DFT results

Formula  Symmetry  Functional  Average volume per atom [Å^3/atom]  measured
KSiSrTe3  P2_1/c, monoclinic  DFT-r2SCAN  38.0  -
As2C5Hf6  P-3m1, trigonal  r²SCAN+rVV10  14.1  -
Au3YZn2  P6_3/mmc, hexagonal  DFT-r2SCAN  18.5  -
As7Nd2Ni12  P-6, hexagonal  DFT-r2SCAN  13.9  -
Y2Ni2Cd  P4/mbm  DFT-PBEsol  19.2  -
Ca2Cl5Li  P-1, triclinic  r²SCAN+rVV10  25.6  -
Ca4CdO5  C2/m  DFT-r2SCAN  13.6  -
O12Tl6W  R-3, rhombohedral  DFT-r2SCAN  13.7  -
TbZr2Te4  C2/m  DFT-r2SCAN  29.9  -
As4BeGeSiZn  I-4, tetragonal  DFT-HSE06  20.7  -
Mn2NZn  Cmcm, orthorhombic  DFT-r2SCAN  11.7  -
ordered Mg0.75Cd0.25VF4  Cmmm, orthorhombic  r²SCAN+U  12.2  -
Cs2CuSe4Ta  Pmmn, orthorhombic  r²SCAN+rVV10  32.7  -
InMo(PO4)3  R-3  DFT-r2SCAN  14.1  -
Ga8Gd16O35  P1, triclinic  DFT-r2SCAN  14.8  -
Br6RuSc4  Pbam, orthorhombic  r²SCAN+rVV10  28.2  -
Ba8Ru4TaW3O24  Pm-3m  DFT-r2SCAN  13.2  -
Rb2Zr4O3N3  P3m1  DFT-r2SCAN  14.3  -
Co2GaY  Pmma, orthorhombic  DFT-r2SCAN  16.5  -
Cu31NaO48  R3, rhombohedral  r²SCAN+U  9.5  -
Ba2K6SrTe6  R-3, rhombohedral  r²SCAN+rVV10  42.0  -
ordered Mg0.125Zn0.875O  P3m1, trigonal  DFT-r2SCAN  11.8  -
NScTi  F-43m, cubic  DFT-r2SCAN  14.2  -
Be8Se9  C2/c, monoclinic  r²SCAN+rVV10  17.7  -
PbFCl-type samarium oxide chloride  -  DFT-r2SCAN  17.9  volume = 17.76 Å³/atom (diffraction)
Ag24F48GdRh7  P-1, triclinic  DFT-r2SCAN  14.0  -
Hf8N12Pb6Sc7  P-31m, trigonal  DFT-r2SCAN  15.9  -
L12 Pd3Sn  Pm-3m, cubic  DFT-r2SCAN  16.0  volume = 15.61 Å³/atom (diffraction)
AuK2O4Ta  P4/mmm, tetragonal  DFT-r2SCAN  15.8  -
Dy2Mo3O12  P-42_1m, tetragonal  DFT-r2SCAN  16.8  -
BCPSi  Pmm2, orthorhombic  r²SCAN+rVV10  11.0  -
SSeSi  P2_1/c, monoclinic  optB86b-vdW  24.9  -